| Crystal | Space group | Case | Method | Remark | Result | measured |
|---|---|---|---|---|---|---|
| cubic CoCaNaH6 | F-43m, no. 216 | lattice fixed to that of NaSrCoH6 | TASK | - | calculated minimum direct energy gap 2.768 eV | - |
| Ag3AsSe3 | R3c | +1.5% biaxial strain in the (0001) plane | HSE06@PBE | - | calculated minimum direct energy gap 1.694 eV | - |
| trigonal W2GaNaO8 | P-3m1, no. 164 | - | DFT-r2SCAN | - | calculated minimum direct energy gap 5.016 eV | - |
| SiF4 | C2/c | +2% biaxial strain in the (001) plane | HSE06+D3 | - | calculated minimum direct energy gap 10.27 eV; energy relative to the unstrained structure -0.820 meV per atom; direction-averaged in-plane stress σ_ip (positive for tension) 0.293 GPa | - |
| monoclinic La2Si2O7 | C2/m, no. 12 | - | DFT-HSE06 | - | calculated minimum direct energy gap 6.234 eV | - |
| Ta3NbO10 | Cm | -0.8% biaxial strain in the (001) plane | DFT-HSE06 | - | calculated minimum direct energy gap 3.549 eV; energy relative to the unstrained structure 3.274 meV per atom; direction-averaged in-plane stress σ_ip (positive for tension) -4.298 GPa | - |
| trigonal SnAs4Se7 | P-3m1, no. 164 | +1.2% [11-20] uniaxial strain | TASK | - | calculated minimum direct energy gap 0.578 eV | - |
| rhombohedral Al3Ga4SbAs6 | R3m, no. 160 | shear strain of +2.25% between the [11-20] and [0001] directions | DFT-HSE06 | - | calculated minimum direct energy gap 0.746 eV; energy relative to the unstrained structure 1.466 meV per atom; shear stress 0.879 GPa | - |
| Pb2GeO4 | I4/mmm | at 16 GPa | DFT-r2SCAN | - | calculated minimum direct energy gap 2.536 eV | - |
| monoclinic ZnSnPb2Se4 | Pm, no. 6 | - | DFT-HSE06 | - | calculated minimum direct energy gap 2.077 eV; median energy of optical transitions 4.690 eV | - |
| famatinite Cu3SbS4 | - | +1% [001] uniaxial strain | DFT-HSE06 | doubtful | calculated minimum direct energy gap 0.464 eV | unstrained Cu3SbS4 (famatinite, I-42m): band gap 0.74 eV (298 K) |
| monoclinic S2As2O9 | P21/c, no. 14 | - | HSE06+D3(BJ) | - | calculated minimum direct energy gap 6.090 eV; harmonic mean of the directional hole effective masses 2.235 m0 | - |
| monoclinic CoCl3 | C2/m, no. 12 | - | MS2 | - | calculated minimum direct energy gap 2.292 eV | - |
| triclinic Fe2As2N3Br3 | P1, no. 1 | - | DFT-HSE06 | - | calculated minimum direct energy gap 1.028 eV; largest local spin magnetic moment μ_spin 3.754 μ_B | - |
| fluorite-type SiO2 | Fm-3m, no. 225 | - | GW (G0W0@HSE06) | - | calculated minimum direct energy gap 4.000 eV | SiO2 (P42/mnm): optical gap 8.75 eV (single crystal, 290 K, optical absorption threshold) |
| trigonal Mo2ZrO8 | P-3m1, no. 164 | under uniaxial strain of +2% in the [1-100] direction, other dimensions fixed | HSE06+D3 | - | calculated minimum direct energy gap 4.757 eV; energy relative to the unstrained structure 2.009 meV per atom; tension-positive uniaxial stress 2.335 GPa | - |